Computed values

Q: What does DFT (PBEsol) give for TiAl2Si (I4/mmm)?
A: The lowest optical phonon at the zone centre (negative if imaginary) is 197.9 cm⁻¹, the resistivity from phonons at 300 K (in the basal plane) is 32.56 μΩ cm, the resistivity from phonons at 300 K (along c) is 26.26 μΩ cm, the electron-phonon coupling constant λ is 0.401 and the electrons' mean free path at 300 K is 5.470 nm.

Task: estimate the rVV10 result for TiVBr6 (No. 162).
Answer: bulk modulus 18 GPa

Q: What does DFT (r2SCAN) give for HfRuCuSi2 (No. 119) ((001) plane strained biaxially by +1.5%)?
A: The lattice constant a is 3.801 Å, the lattice constant c is 10.19 Å, the density is 9.005 g/cm³, the mean distance to the nearest neighbour is 2.445 Å, the shortest distance from Hf to its first shell of neighbours is 2.921 Å and the longest distance from Hf to its first shell of neighbours is 3.179 Å.

Q: What does rev-vdW-DF2 give for PtTeBr2 (P21/m)?
A: The lowest optical phonon at the zone centre (negative if imaginary) is 36.79 cm⁻¹.

Task: estimate the PET-OMat-S (machine-learned potential) result for A15 Fe.
Answer: volume 11.6 Å³/atom
As measured, Fe (Im-3m) has a volume of 11.64 Å³/atom (10 K, diffraction).

Q: What does DFT (PBEsol) give for Mo2Ru (No. 227)?
A: The formation energy is 0.36 eV/atom.

Task: estimate the DD-RSH-CAM result for Ba2Ag5BiSe3S3 (Cm).
Answer: theoretical band gap 2.08 eV

Task: estimate the PET-MAD-S 1.6 (machine-learned potential) result for alpha-Mg2C3.
Answer: volume 12.6 Å³/atom